Calculated properties

1. K1 N3 O6 Zn1 (space group R3): SevenNet-l3i5 (machine-learned potential) (remark: without LO-TO splitting) highest optical phonon frequency at Γ 1416 cm⁻¹
2. BaMgSbH (space group P4/nmm): SevenNet-0 (machine-learned potential) (remark: without LO-TO splitting) highest optical phonon frequency at Γ 781 cm⁻¹
3. Ir2 Mg2 Ti1 Zn2 Zr1 (space group P-4m2): DFT-PBEsol (remark: without LO-TO splitting) highest optical phonon frequency at Γ 320 cm⁻¹
4. Ga1 Ge2 Pt8 (space group Immm): PET-OMat-S (machine-learned potential) (remark: without LO-TO splitting) highest optical phonon frequency at Γ 205 cm⁻¹
5. NbRu4Al3 (space group Cmmm): DFT-PBEsol (remark: without LO-TO splitting) highest optical phonon frequency at Γ 365 cm⁻¹
6. La3YLu2O9 (space group P3m1): MACE-MPA-0 (machine-learned potential) (remark: without LO-TO splitting) highest optical phonon frequency at Γ 548 cm⁻¹
7. Cd1 Hg1 Se4 Ti1 (space group I-4): PET-MAD-S 1.6 (machine-learned potential) (remark: without LO-TO splitting) highest optical phonon frequency at Γ 326 cm⁻¹
8. F1 I1 Pb1, free-standing 2D crystal, uniaxial ΔL/L0 = -1% along the in-plane direction orthogonal to a shortest lattice vector: DFT (LDA) (remark: without LO-TO splitting) highest optical phonon frequency at Γ 352 cm⁻¹
9. ScWO4 (space group I41/a): PET-MAD-S 1.6 (machine-learned potential) (remark: without LO-TO splitting) highest optical phonon frequency at Γ 825 cm⁻¹
10. Co1 Ge1 Re1 (space group P-62m): PET-OMat-S (machine-learned potential) (remark: without LO-TO splitting) highest optical phonon frequency at Γ 321 cm⁻¹
11. Pd1 Ru1 Ti6 (space group Pm-3): HSE12s (remark: without LO-TO splitting) highest optical phonon frequency at Γ 313 cm⁻¹
12. In5 Ru1 Sc1 (space group P4/mmm): PET-OMat-S (machine-learned potential) (remark: without LO-TO splitting) highest optical phonon frequency at Γ 203 cm⁻¹
13. Bi4 O12 Sc1 Y3 (space group Pm): DFT-PBEsol (remark: without LO-TO splitting) highest optical phonon frequency at Γ 593 cm⁻¹
14. Ge4 Hf4 Mo1 Ta1 Zr2 (space group I4mm): DFT-PBEsol (remark: without LO-TO splitting) highest optical phonon frequency at Γ 264 cm⁻¹
15. S1 Si1 Zr1 (space group P4/nmm): PET-OMat-S+D3(BJ) (machine-learned potential) (remark: without LO-TO splitting) highest optical phonon frequency at Γ 352 cm⁻¹; vs observed: highest zone-centre phonon = 347 cm⁻¹ (tetragonal PbFCl-type, single crystal, 300 K, Raman spectroscopy)
16. As1 Cs1 Na2 (space group Pmmn): MACE-MPA-0 (machine-learned potential) (remark: without LO-TO splitting) highest optical phonon frequency at Γ 204 cm⁻¹
17. Cr3 Ga2 (space group P4/mbm): MACE-MPA-0 (machine-learned potential) (remark: not the ground state; without LO-TO splitting) highest optical phonon frequency at Γ 320 cm⁻¹
18. Ag1 Ca2 Cl6 Li1 (space group R3): PET-MAD-S 1.6 (machine-learned potential) (remark: without LO-TO splitting) highest optical phonon frequency at Γ 258 cm⁻¹
19. In1 Pd2 Pt1 (space group P4/mmm): optB88-vdW (remark: without LO-TO splitting) highest optical phonon frequency at Γ 182 cm⁻¹
20. CH6BF4N3 (space group R3m): rVV10 (remark: without LO-TO splitting) highest optical phonon frequency at Γ 3510 cm⁻¹
21. Ca1 Ge3 Te4 (space group Pm): MACE-MPA-0 (machine-learned potential) (remark: without LO-TO splitting) highest optical phonon frequency at Γ 170 cm⁻¹
22. Al1 Ce1 Ga3 Ni1 (space group Cmcm): MACE-MPA-0 (machine-learned potential) (remark: without LO-TO splitting) highest optical phonon frequency at Γ 331 cm⁻¹
23. SrLi4Ge3 (space group P4/mmm): MACE-MPA-0 (machine-learned potential) (remark: without LO-TO splitting) highest optical phonon frequency at Γ 359 cm⁻¹
24. Al3 Co2 Nb3 (space group P-62m): DFT-PBEsol (remark: without LO-TO splitting) highest optical phonon frequency at Γ 333 cm⁻¹